formula & space group & system & functional & EA [eV] & measured \\
\hline
germanium diiodide (GeI$_{2}$) & - & neutral I-on-Ge antisite in a sheet, 36-atom supercell & GGA-PBE & 5.4 & - \\
Ta2O5 & Cmmm & (010) surface, 13.1 Å film & GGA-PBE & 4.6 & Ta2O5 (phase not stated): electron affinity = 3.3 eV \\
ordered InTe$_{0.5}$Se$_{0.5}$ & Cm, No. 8 & 2D sheet, number of layers: 1 & rev-vdW-DF2 & 4.5 & - \\
BN & - & C substituting for N in a sheet, 11.1% C & GGA-PBEsol & 5.1 & - \\
(11$\bar{2}$0) alpha-germanium telluride surface & R3m, No. 160 & t$_{film}$ = 12.5 Å & GGA-PBEsol & 4.1 & GeTe (R3m): electron affinity = 4.2 eV (2e+20 carriers per cm³, from Al-Al2O3-GeTe junction, tunnelling) \\
ordered W$_{0.5}$Mo$_{0.5}$S$_{2}$ & Cm, No. 8 & 2D sheet, number of layers: 1 & PBE+D3(BJ) & 4.0 & - \\
(100) beta-gallium oxide surface & C2/m, No. 12 & t$_{film}$ = 11.9 Å & GGA-PBEsol & 4.8 & electron affinity = 4 eV (single crystal, (100) face, photoemission spectroscopy) \\
GeTiO$_{3}$ & - & 2D sheet & r²SCAN & 4.0 & - \\